Calculated properties

We ran PBEsol on the Va_Zn[0] defect (next to 7 Pt, 1 Rh and 4 Zn) in Zn6Pt5Rh in No. 10 (relative to the pure elements, supercell of 24 atoms) and found that its energy of formation is 2.21 eV. When the TiSrO3(11-20) surface in No. 148 (thickness t = 10.7 Å) is calculated with r²SCAN, the conduction band minimum below the vacuum level is 2.10 eV. In experiments on TiSrO3 (perovskite, Pm-3m), the electron affinity is 4.1 eV (single crystal). When ThCr2Si2-type Co2NpSi2 is calculated with PBEsol (remark: not the ground state), the cell length a is 3.805 Å and the unit-cell parameter c is 9.722 Å. In the lab, Co2NpSi2 (I4/mmm) shows a = 3.877, c = 9.732 Å (ThCr2Si2 type). When RuYSi in No. 129 is calculated with r²SCAN, the mean density of states in a window of roughly ±0.2 eV centred on EF is 0.590 states/eV per atom.